Simulation summary

[PBEsol] rhombohedral potassium niobium oxide, calcium replacing potassium (CaK), site fraction 1/7: lattice constant a = 5.631 Å, lattice constant c = 6.905 Å, mean distance from the doped site to its 12 nearest neighbours = 2.760 Å, change in volume per atom = -1.478 %
[revTPSS] rhombohedral bismuth iodide, isolated sheet, 2L: ionization potential = 6.53 eV [observed: BiI3 (R-3): ionisation energy 6 eV (film, ultraviolet photoelectron spectroscopy)]
[PBEsol] α-RbC2N3, neutral rubidium vacancy (VRb), 24-atom supercell, elemental reference states: defect formation energy = 4.71 eV
[r²SCAN] WRuO4 (P-42_1m, No. 113), (001) facet, 11.3 Å thick film: ionization potential = 5.72 eV
[rev-vdW-DF2] MoSiC2 (P3m1), neutral Mo vacancy (site 1 of 2), 32-atom cell: density of states within about 0.4 eV of the Fermi level = 0.433 states/eV per atom
[PBE] Hf6ZrC7 (R-3m), Sc substituting for Hf (site 2 of 3), 5.56% Sc: lattice constant a = 3.293 Å, lattice constant c = 56.45 Å, mean distance from the doped site to its 6 nearest neighbours = 2.349 Å, change in volume per atom = 0.044 %
[SCAN] ordered Sn0.25Si0.75O2 (C2, No. 5): mean electron mass = 0.71 electron masses
[SevenNet-l3i5 (machine-learned potential)] strontium titanium oxide (R3m, No. 160): volume = 12.4 Å³ per atom [observed: SrTiO3 (Pm-3m): volume 11.91 Å³/atom (diffraction)]
[r2SCAN+rVV10] NbWS4 (P-6m2), Ta substituting for Nb, 1 in 4: substitution energy = -0.03 eV
[PBEsol] 1T-Li2MnO2, (0001) facet, 15.7 Å thick film: net moment = 1.00 μB per atom
[r2SCAN+D3(BJ)] NbMoS2Se2 (P3m1, No. 156): density of states within about 0.4 eV of the Fermi level = 0.397 states/eV per atom
[GLLB-SC] HfSSe (P3m1, No. 156), isolated sheet, 2L: calculated band gap = 1.39 eV
[PBEsol] CsC8 (P6/mmm), (10-10) surface, 17.2 Å film: surface energy = 2.60 J/m²
[PBE+D2] NaScO2 (R-3m, No. 166), cadmium replacing sodium (CdNa), doped at 1 in 7, biaxially strained by +4.5% in the (0001) plane (remark: doubtful: it includes the strain energy of another functional's geometry): substitution energy = 3.53 eV
[PBEsol] magnesium germanium nitride (P3m1, No. 156), neutral germanium vacancy (VGe), biaxially strained by +2% in the (0001) plane (ordered-cell indices), supercell of 36 atoms, chemical potentials of the pure elements: defect formation energy = 6.49 eV
[PBEsol+D3(BJ)] antimony(III) selenide (Pnma, No. 62), isolated sheet, 1 layer thick: electron affinity = 4.38 eV [observed: Sb2Se3 (Pnma): electron affinity 4.15 eV]
[PBE] rocksalt hafnium mononitride, neutral interstitial oxygen atom (O_i), N-rich limit, 32-atom supercell (remark: doubtful): defect formation energy = -0.28 eV
[LDA] In3Ga3S3Te2Se, isolated sheet (remark: doubtful: it includes the strain energy of another functional's geometry): energy of mixing from InGaSSe and InGaSTe as such sheets = -3.176 meV/atom
[PET-MAD-S 1.6 (machine-learned potential)] AlGa3Sb3Bi (Pmm2, No. 25): energy of formation = -0.18 eV per atom
[LDA] ordered In0.25Al0.75P (P3m1, No. 156), (11-20) facet, 9.9 Å thick film: electron affinity = 4.14 eV
[HSE06] AgInCl4 (C2/m, No. 12), isolated sheet, 2L: electron affinity = 4.29 eV
[MACE-MPA-0+D3(BJ) (machine-learned potential)] In5GaAs6 (Pm): volume = 27.8 Å³ per atom
[PBEsol] Sn2ZrPtTe2S2Se4, isolated sheet: mean distance to the nearest neighbour = 2.556 Å, height between the outermost atoms = 3.317 Å, lattice constant a = 7.430 Å, lattice constant b = 13.23 Å, mean distance from Pt to its 6 nearest neighbours = 2.564 Å, mean distance from Zr to its 6 nearest neighbours = 2.735 Å
[PBE] In3AlGa2P3As3 (P31m), (10-10) surface, 6.2 Å film: mean distance to the nearest neighbour = 2.452 Å, distance between the film's outermost nuclei = 4.830 Å, shortest distance between two atoms = 2.350 Å